{"formula": "Ba4Pd2Zn3", "sg": "#12", "xc": "DFT (r2SCAN)", "volume [Å³ per atom]": 30}
{"formula": "perovskite europium(II) titanate", "sg": "#221", "xc": "DFT (r2SCAN)", "volume [Å³ per atom]": 12, "lab value": "volume 11.91 Å³/atom (diffraction)"}
{"formula": "Ba2PtSn", "sg": "#11", "xc": "DFT (r2SCAN)", "volume [Å³ per atom]": 35}
{"formula": "KAgMnCl4", "sg": "#11", "xc": "r²SCAN+U+rVV10", "volume [Å³ per atom]": 26}
{"formula": "SrCdSn2Cl8", "sg": "#2", "xc": "r²SCAN+rVV10", "volume [Å³ per atom]": 29}
{"formula": "BiZnCrO5", "sg": "#14", "xc": "r²SCAN+U", "volume [Å³ per atom]": 14}
{"formula": "PbMgMnCl6", "sg": "#163", "xc": "r²SCAN+U+rVV10", "volume [Å³ per atom]": 25}
{"formula": "ordered Hf0.75Ti0.25Cr2", "sg": "#156", "xc": "DFT (r2SCAN)", "volume [Å³ per atom]": 15}
{"formula": "Nd4V5Si4O22", "sg": "#2", "xc": "r²SCAN+U", "volume [Å³ per atom]": 12, "lab value": "Nd4V5Si4O22 (C2/m): volume 11.53 Å³/atom (293 K, diffraction)"}
{"formula": "SrAuZn2Ga", "sg": "#107", "xc": "DFT (r2SCAN)", "volume [Å³ per atom]": 21}
{"formula": "Li2Au4AlSn", "sg": "#166", "xc": "DFT (r2SCAN)", "volume [Å³ per atom]": 17}
{"formula": "AcMgTcO6", "sg": "#149", "xc": "DFT (r2SCAN)", "volume [Å³ per atom]": 14}